Computed values

We ran r2SCAN on a two-dimensional structure of VSeTe (under an in-plane biaxial strain of +1%) and found that its largest spin moment on one atom is 1.238 μB.

We ran PBEsol on gadolinium oxyselenide [P-3m1, trigonal] and found that its largest spin moment on one atom is 6.776 μB.

We ran r2SCAN on Tl2Co2Si2O7 [Ama2] and found that its largest spin moment on one atom is 2.650 μB.

We ran r2SCAN on MgPdMnO4 [Imma, orthorhombic] and found that its largest spin moment on one atom is 4.320 μB.

We ran PBE+U on GdPd2Cd4 [P42/mnm] and found that its largest spin moment on one atom is 6.930 μB.

We ran r2SCAN on V2GeO4F2 [Pnma, orthorhombic] and found that its largest spin moment on one atom is 1.522 μB.

We ran HSE06 on PbV3O8 [Cmmm, orthorhombic] and found that its largest spin moment on one atom is 0.818 μB.

We ran PBEsol on ordered Na0.5Li0.5FeF3 [Amm2, orthorhombic] and found that its largest spin moment on one atom is 3.643 μB.

When Sb2FeGaO6 [R3, rhombohedral] is calculated with revPBE, the largest spin moment on one atom is 3.915 μB.

We ran PBE+D3(BJ) on Mo2VReS8 [P-6m2, hexagonal] (-2% equibiaxial strain in (0001)) (remark: doubtful) and found that its largest spin moment on one atom is 0.379 μB.

When cerium monosulfide [Fm-3m, cubic] (in the LaS lattice) is calculated with r2SCAN, the largest spin moment on one atom is 1.065 μB, the Poisson's ratio (Hill average) is 0.243, the longitudinal speed of sound in a polycrystal is 4.565 km/s, the transverse speed of sound in a polycrystal is 2.659 km/s and the elastic Debye temperature is 298.3 K. Experimentally, unstrained CeS (cubic, Fm-3m) has an ordered moment of 0.57 μB (for Ce, 4.2 K).

We ran PBE on Pr2TiAlO6 [R-3, rhombohedral] (uniaxial strain ε = +0.5% along [0001]) and found that its largest spin moment on one atom is 2.136 μB.

When ScBi2FeO6 [R3, rhombohedral] is calculated with PBE, the largest spin moment on one atom is 3.951 μB.

When a sheet of NiCl2 (+2.4% biaxial strain in its plane) is calculated with PBEsol, the largest spin moment on one atom is 1.455 μB, the energy relative to the unstrained cell is 7.369 meV/atom and the mean in-plane stress, positive in tension is 1.607 N/m.

We ran LDA on MnSnS2 [C2/m, monoclinic] and found that its largest spin moment on one atom is 4.343 μB.

When Ta5Fe2Co3C5 [Pmmn, orthorhombic] is calculated with PBE, the largest spin moment on one atom is 0.640 μB.

When Ru8FePt7Bi8 [Fm-3m, cubic] is calculated with PBE, the largest spin moment on one atom is 0.000 μB.

When CeAgCuGe2 [I-4m2] is calculated with PBE, the largest spin moment on one atom is 0.656 μB.

We ran PBE+U on SrMnV2O8 [P2_1/m, monoclinic] and found that its largest spin moment on one atom is 3.010 μB.

We ran PBE on KCrSe2 [R3m, rhombohedral] and found that its largest spin moment on one atom is 3.302 μB.

We ran mBJ on Na3MnCPO7 [P2_1/m, monoclinic] and found that its largest spin moment on one atom is 4.592 μB.

When Ti5NiAs2 [I4/mcm, tetragonal] is calculated with PBE, the largest spin moment on one atom is 0.000 μB.

We ran HSE06 on a two-dimensional structure of CoMoS2Se2 and found that its largest spin moment on one atom is 1.756 μB.

We ran PBE+U on Rb2InFeO4 [P21/m] and found that its largest spin moment on one atom is 4.150 μB.

We ran r2SCAN on Na2VOF5 [P31] and found that its largest spin moment on one atom is 0.000 μB.

We ran PBE+U on Gd2AlGe2 [C2/c] and found that its largest spin moment on one atom is 6.990 μB.

We ran PBE+U on σ-nickel pyrophosphate and found that its largest spin moment on one atom is 1.820 μB.

We ran r2SCAN on LiCrMo2O8 [P-1] and found that its largest spin moment on one atom is 2.830 μB. Measurements on it find an ordered moment of 2.3 μB (for Cr, low-temperature neutron diffraction).

When manganese selenate [Pnma, orthorhombic] is calculated with LDA+U (remark: not the ground state), the largest spin moment on one atom is 4.488 μB. Measurements on it find an ordered moment of 4.95 μB (β, ZnSO4 type, for Mn, 5 K, neutron diffraction).

When B20 MnSi [P213] is calculated with PBE, the largest spin moment on one atom is 0.978 μB, the density of states within about 0.2 eV of the Fermi level is 0.621 states/eV per atom and the spin polarisation near the Fermi level is -48.27 %. Measurements on MnSi (P213) find an ordered moment of 0.4 μB (B20, for Mn, approximate, low-temperature helical phase).

When ZrVF6 [I4/mmm] is calculated with PBEsol, the largest spin moment on one atom is 2.535 μB.

When Fe2CoNi [P4/mmm] (at 5 GPa) is calculated with PBEsol, the largest spin moment on one atom is 2.691 μB.